DFT results

anatase TiO2 with 5 Sn for Ti in 8 formula units, one quasi-random cell, stress-free, space group P2, the ideal anatase cell's axes a ≤ b
functional: DFT (LDA)
remark: not checked against measurements
a-axis lattice constant: 3.865 angstrom
cell parameter along the b axis: 3.865 angstrom
lattice constant c: 10.114 angstrom
unit-cell volume per formula unit (V/Z): 37.78 Å³
max. cell-angle deviation from 90°: 0.2 degrees

TiS in P-6m2
functional: DFT (PBEsol)
cell parameter a: 3.221 angstrom
lattice constant c: 3.185 angstrom
experiment: a = 3.287, c = 3.21 Å (powder)

ScNi2Si2 in I4/mmm
functional: DFT (r2SCAN)
cell parameter a: 3.7924 angstrom
lattice constant c: 9.5328 angstrom
experiment: a = 3.806, c = 9.579 Å (tetragonal)

(Ca, Zr)-codoped AlN in the rocksalt structure (16.7% and 16.7% of cation sites, respectively), stress-free, one quasi-random Al32Ca8Zr8N48 cell
functional: DFT (r2SCAN)
remark: not checked against measurements
a-axis lattice constant: 4.372 angstrom

Sn-substituted anatase TiO2 (1 Sn on Ti sites per 8 formula units), (001) film at 0% biaxial strain, space group P-42m, the ideal anatase cell's axes a ≤ b
functional: DFT (PBEsol)
remark: not checked against measurements
a-axis lattice constant: 3.787 angstrom
cell parameter along the b axis: 3.787 angstrom
lattice constant c: 9.752 angstrom
unit-cell volume per formula unit (V/Z): 34.97 Å³

polar orthorhombic (Pca21) HfO2 with Ce on 6.25% of the cation sites, (001) film at +3% biaxial strain, one quasi-random Hf30Ce2O64 cell
functional: r²SCAN+rVV10
remark: not checked against measurements
a-axis lattice constant: 5.409 angstrom
unit-cell edge b: 5.197 angstrom
c: 4.991 angstrom

rock salt GaN with Mg on 12.5% of the cation sites and Si on 12.5% of the cation sites, stress-free, one quasi-random Ga36Mg6Si6N48 cell
functional: DFT (LDA)
remark: not checked against measurements
a-axis lattice constant: 4.161 angstrom

layered hexagonal (held flat) Al0.67Sc0.33N with Ti on 12.5% of the cation sites and compensating vacancies on 4.17% of the cation sites, stress-free, one quasi-random Al24Sc16Ti6N48 cell
functional: DFT (LDA)
remark: not checked against measurements
a-axis lattice constant: 3.442 angstrom
c: 4.231 angstrom

(Na, F) co-substituted perovskite SrTiO3 (1 Na on Sr sites and 1 F on O sites per 8 formula units), lowest arrangement found, stress-free, space group Cm, pseudocubic axes a ≤ b ≤ c
functional: DFT (PBEsol)
remark: not checked against measurements
a-axis lattice constant: 3.888 angstrom
cell parameter along the b axis: 3.888 angstrom
lattice constant c: 3.892 angstrom
unit-cell volume per formula unit (V/Z): 58.85 Å³
mean interoctahedral B–X–B bond angle: 168.9 degrees
max. cell-angle deviation from 90°: 0.1 degrees

Al0.75Sc0.25N with 2.08% cation-site Y doping in the layered-hexagonal (h-BN-type) phase, layers held planar, stress-free, one quasi-random Al35Sc12YN48 cell
functional: DFT (r2SCAN)
remark: not checked against measurements
a-axis lattice constant: 3.415 angstrom
c: 4.275 angstrom

wurtzite GaN with Lu on 8.33% of the cation sites, (0001) film at -3% biaxial strain, one quasi-random Ga44Lu4N48 cell
functional: DFT (PBEsol)
remark: not checked against measurements
a-axis lattice constant: 3.129 angstrom
c: 5.315 angstrom

rutile TiO2 with 2 Ti replaced by Y and 1 oxygen vacancy in a supercell of 8 formula units, lowest arrangement found, (101) film clamped to the lattice of IrO2, space group P1, the ideal rutile cell's axes
functional: DFT (LDA)
remark: not checked against measurements; the rutile cell is partly reconstructed
a-axis lattice constant: 4.616 angstrom
cell parameter along the b axis: 4.447 angstrom
lattice constant c: 3.179 angstrom
unit-cell volume per formula unit (V/Z): 32.33 Å³
max. cell-angle deviation from 90°: 6.9 degrees

Ru4LaP12 in Im-3
functional: DFT (r2SCAN)
cell parameter a: 8.085 angstrom
experiment: a = 8.056 Å (filled skutterudite)

In4RhCa in Pmma, axes b < c < a
functional: DFT (r2SCAN)
cell parameter a: 8.683 angstrom
unit-cell edge length b: 4.264 angstrom
lattice constant c: 7.465 angstrom

zb-Ga0.75Sc0.25N:Lu with Lu on 12.5% of cation sites, stress-free, one quasi-random Ga30Sc12Lu6N48 cell
functional: DFT (LDA)
remark: not checked against measurements
a-axis lattice constant: 4.614 angstrom

calcium nickel nitride in P4_2/mmc
functional: DFT (r2SCAN)
cell parameter a: 3.528 angstrom
lattice constant c: 7.0354 angstrom
experiment: a = 3.581, c = 7.01 Å